DFT results

Crystal & Symmetry & Case & Functional & Remark & Calculated lowest direct band-gap energy E$_{dir}$ [eV] & experiment \\
\hline
MgBeSe$_2$ & Cm & - & DD-r2SCANH & - & 4.541 & - \\
Cd$_2$GeSiAs$_4$ & I$\bar{4}$ & - & DD-r2SCANH & - & 0.937 & - \\
Mg$_6$SO$_3$Se$_2$ & P1 & +2% biaxial strain parallel to (100) & r2SCAN+rVV10 & - & 2.220 & - \\
RbAgNa$_2$SeS & Imm2 & using the RbKNa$_2$SeS cell parameters & DD-r2SCANH & - & 2.114 & - \\
Al$_3$As$_2$Sb & P31m & - & r2SCAN0 & - & 2.524 & - \\
RbKMgO2 & I4mm & - & HSE06 & - & 2.138 & - \\
silicon phosphide (SiP) & P$\bar{3}$m1 & +2% biaxial strain parallel to (0001) & r2SCAN+rVV10 & - & 1.884 & unstrained SiP (Cmc21): band gap = 1.71 eV \\
indium(III) arsenate (InAsO$_4$) & Cmcm & using the InVO$_4$ cell parameters & HSE06 & - & 3.450 & - \\
Ga$_2$Al$_2$N$_3$Sb & C2 & - & HSE06 & doubtful & 0.549 & - \\
2H-CuAlO2 & P63/mmc & -2% biaxial strain in the (11-20) plane & DD-RSH-CAM & - & 5.007 & - \\
Ba2YAgO4 & P4/mmm & - & WC & - & 2.104 & - \\
BaCuP & P$\bar{6}$m2 & - & CAM-B3LYP & - & 4.127 & - \\